* Au3Cu (space group Pm-3m), +2% biaxial strain in the (110) plane: r2SCAN (remark: doubtful) density of states within about 0.2 eV of the Fermi level 0.316 states/eV per atom, mean Fermi velocity 9.140 10⁵ m/s
* CoRuSi (space group P4/nmm, tetragonal): PBEsol lattice constant a 3.509 Å, lattice constant c 5.806 Å, density 8.740 g/cm³, mean distance to the nearest neighbour 2.312 Å
* Ta3Ti2W3 (space group Immm, orthorhombic), under uniaxial strain of -1.6% in the [001] direction: PET-MAD-S 1.6 (machine-learned potential) volume 16.9 Å³/atom
* As2Cu4Sc (space group P42/mnm, tetragonal): LDA (remark: doubtful: it includes the strain energy of another functional's geometry) formation energy -0.35 eV/atom
* Na4O5Te (space group I4, tetragonal), biaxial ε∥ = +0.5%, (110) plane: PET-OMAD-S (machine-learned potential) energy relative to the unstrained cell 0.207 meV/atom, mean in-plane stress, positive in tension 0.483 GPa
* HgNa2SSe3Si (space group Cm, monoclinic): PBEsol onset of strong absorption (10 per μm) 2.168 eV, reflectance at 589 nm 29.13 %, refractive index at 589 nm 3.301, extinction coefficient at 589 nm 0.361, refractive index at 193 nm 2.162, extinction coefficient at 193 nm 1.722
* carbon diselenide (CSe2) (space group Pbcn, orthorhombic), under 6 GPa: HSE06+D3(BJ) (remark: doubtful) hole mass (harmonic mean over directions) 0.332 m_e
* FIPb, 2D sheet, uniaxially strained in-plane by +1%, normal to a shortest lattice vector: LDA lowest optical phonon at the zone centre (negative if imaginary) 42.65 cm⁻¹
* HfMo2Si4Ti (space group Pmm2, orthorhombic): PET-OMat-S (machine-learned potential) (remark: without LO-TO splitting) highest zone-center phonon frequency 409 cm-1
* BiPbRb (space group P63mc, hexagonal): B3PW91 calculated smallest direct gap 0.888 eV
* IrLaPtSi2 (space group P4/nmm, tetragonal): HSE06 formation energy -1.27 eV/atom
* yttrium dicarbide (YC2) (space group C2/c, monoclinic): PBEsol bulk modulus 107 GPa
* LiGe6 (space group Cmcm): HSE06 calculated band gap 0.00 eV
* Ga2Ir2Sn (space group P-3m1, trigonal): r2SCAN bulk modulus 168 GPa
* AlBrS (space group P21/m, monoclinic): HSE06+D3 calculated band gap 4.21 eV
* BNaSe2 (space group I-42d, tetragonal): PBEsol formation energy -0.50 eV/atom
* CrPt2Sn (space group Fm-3m, cubic): PBEsol (remark: not the ground state) net magnetic moment 0.90 μB/atom
* Sc6SnTe10 (space group R-3m, rhombohedral): HSEsol calculated band gap 0.58 eV
* SrCl2 (space group P-3m1): PET-OMAD-S+D3(BJ) (machine-learned potential) formation energy -2.59 eV/atom; vs experiment: SrCl2 (Fm-3m): formation enthalpy = -832.5 kJ/mol (powder, 298.15 K, calorimetry)
* Co7Ni5 (space group Pmm2), +1% uniaxial strain along [001]: HISS calculated band gap 0.00 eV
* HLi2PS4 (space group P1, triclinic): HSE06 lattice constant c 6.356 Å, density 1.890 g/cm³, mean distance to the nearest neighbour 1.947 Å
* LiH4PCO3 (space group P21/c, monoclinic): r²SCAN+D3(BJ) (remark: doubtful) hole mass (harmonic mean over directions) 4.129 m_e
* Ba3Ga4Ge2 (space group C2/m, monoclinic): BEEF-vdW density of states within about 0.2 eV of the Fermi level 0.437 states/eV per atom
* MnNRhSr2 (space group P4/mmm, tetragonal): r2SCAN formation energy -0.24 eV/atom
* CoGa2MgRh4 (space group P4/mmm, tetragonal): HISS net magnetic moment 0.40 μB/atom
* Bi3InS6 (space group R3m, rhombohedral): MACE-MPA-0+D3(BJ) (machine-learned potential) shear modulus (Hill average) 16.96 GPa, Young's modulus (Hill average) 43.94 GPa, elastic constant C11 75.20 GPa, elastic constant C12 37.32 GPa, elastic constant C13 18.53 GPa, elastic constant C33 43.66 GPa
* HfSTe (space group R-3m, rhombohedral): RPA@r²SCAN formation energy -1.35 eV/atom
* copper cadmium tin sulfide (Cu2CdSnS4) (space group Pmm2, orthorhombic): PET-MAD-S 1.6 (machine-learned potential) volume 21.4 Å³/atom
* CdZn4S2Se3 (space group R3m), +2.4% biaxial strain in the (0001) plane: Stillinger-Weber (force field) volume 23.3 Å³/atom
* ScBi4Se7 (space group P-3m1): GFN1-xTB (tight binding) elastic constant C44 10.58 GPa, Poisson's ratio (Hill average) 0.215
* CH4P2Te (space group P21212, orthorhombic), under 0.5 GPa: HSE06+D3 lattice constant a 4.043 Å, lattice constant b 9.884 Å, lattice constant c 6.915 Å, density 2.471 g/cm³, mean distance to the nearest neighbour 1.532 Å
* MgPbSSe (space group R3m, rhombohedral): PBEsol (remark: doubtful) static dielectric constant 39.4